First-principles data

With LDA, we obtain for columbium carbide (NbC) in P6̄m2 a cell volume per atom of 11.1 Å³/atom. Experiment gives NbC (Fm-3m) a volume of 11.16 Å³/atom (diffraction).

With r2SCAN+D3(BJ), we obtain for Hf₂SnS₄Se₂ in P3̄m1 (sheared by +3.6% between the [0001] and [11̄00] axes) (remark: without LO-TO splitting) a maximum zone-center phonon frequency (no LO-TO splitting) of 325 cm^-1.

Calculations on Sc4HfNbCo6 in I4/mmm with HSE06 yield a density of states within about 0.4 eV of the Fermi energy of 0.347 states/eV per atom, a spin polarization near EF of 30.58 % and a highest spin magnetic moment among all atomic sites of 1.617 μB.

Calculations on Cd4Sn2SeTe5 in P3m1 with r2SCAN yield a crystallographic density Dx of 6.809 g/cm3, a mean NN distance of 3.021 Å, a unit cell dimension a of 4.334 Å, a unit cell dimension c of 21.04 Å and an average nearest-neighbor distance at the 6-coordinate Cd site of 3.031 Å.

Calculations on CsGeSbI6 in P312 (at 4 GPa) with HSE06 yield a volume strain εV of -22.10 %.

With PET-OMAD-S (machine-learned potential), we obtain for CdHgSTe in Cm (sheared by +1.2% between the [010] and [001] axes) an E_strain of 0.195 meV/atom and a shearing stress of 0.171 GPa.

With r2SCAN+D4, we obtain for Cu₂TeI₆ in R3̄ a calculated electronic band gap of 1.21 eV.

Calculations on ZrIr₂Ga in I4/mmm with HSE06 yield a calculated electronic band gap of 0.00 eV.

Calculations on Ca₄PCl₅ in C2/m with PET-OMat-S (machine-learned potential) yield a GH of 13.48 GPa, a Hill-averaged Young's modulus of 33.52 GPa, a Voigt-Reuss-Hill Poisson ratio ν_VRH of 0.243, a vL (polycrystal) of 4.287 km/s, an aggregate shear-wave velocity VS of 2.497 km/s and a θD from elastic constants of 270.6 K.

With PBEsol, we obtain for Co8Al3C in P422 an E_form of 0.15 eV atom⁻¹.

With MACE-MPA-0 (machine-learned potential), we obtain for Sr2InTaO6 in C2/m a cell volume per atom of 13.9 Å³/atom. In the lab, Sr2InTaO6 (C2/m) shows a volume of 13.61 Å³/atom (diffraction).

Calculations on VIr5 in Cmmm with LDA yield a calculated electronic band gap of 0.00 eV.

Calculations on Cu₃AsS₄ in P4̄3m (+3% biaxial strain parallel to (111)) with PET-MAD-S 1.6 (machine-learned potential) yield a min. optical phonon freq. at Γ (imag. as negative) of 81.45 cm^-1.

Calculations on Y₂AgHgGa₄Al₂ in C222 with WC (remark: doubtful: it includes the strain energy of another functional's geometry) yield an E_form of -0.43 eV atom⁻¹.

Calculations on Hf2ZrTiS4Se4 in P1 with SCAN+rVV10 yield a cell volume per atom of 23.1 Å³/atom.

Calculations on Ta6RuCo in Pm-3 with r2SCAN yield a density of states within about 0.2 eV of the Fermi energy of 0.624 states/eV per atom.

With PET-MAD-S 1.6+D3(BJ) (machine-learned potential), we obtain for MgCdZn2TeSe3 in Cm (+2.25% shear strain between [010] and [001]) an E_strain of 0.884 meV/atom and a shearing stress of 0.501 GPa.

Calculations on zincblende Si₀.₅Ge₀.₅ in F4̄3m (P = 4.5 GPa) with Tersoff (force field) yield a cell volume per atom of 20.3 Å³/atom.

Calculations on La6Zn4AlGa in I4/mmm with HISS yield a density of states within about 0.4 eV of the Fermi energy of 0.746 states/eV per atom.

With PBEsol, we obtain for SrHOI in P6₃mc (-2% biaxial strain parallel to (0001)) (remark: without LO-TO splitting) a maximum zone-center phonon frequency (no LO-TO splitting) of 3552 cm^-1.

Calculations on Al₂Ga₂SnAs₂Se in C2 with r2SCAN yield an E_form of -0.40 eV atom⁻¹.

Calculations on Mn2Ge in P63/mmc (-1% biaxial strain in the (0001) plane) with r2SCAN yield a unit cell dimension a of 4.203 Å, a unit cell dimension c of 5.296 Å, a crystallographic density Dx of 7.480 g/cm3, a mean NN distance of 2.501 Å, a smallest first-neighbour distance of germanium of 2.427 Å and a maximum first-shell Ge–neighbour separation r_max of 2.764 Å.

With HSE06, we obtain for Ti₂S in P3̄m1 a density of states within about 0.2 eV of the Fermi energy of 0.299 states/eV per atom.

Calculations on InAl₂N₃ in P3̄m1 ([112̄0] axis strained uniaxially by +1.6%) with r2SCAN yield a strain averaged over the two transverse directions of -0.332 %.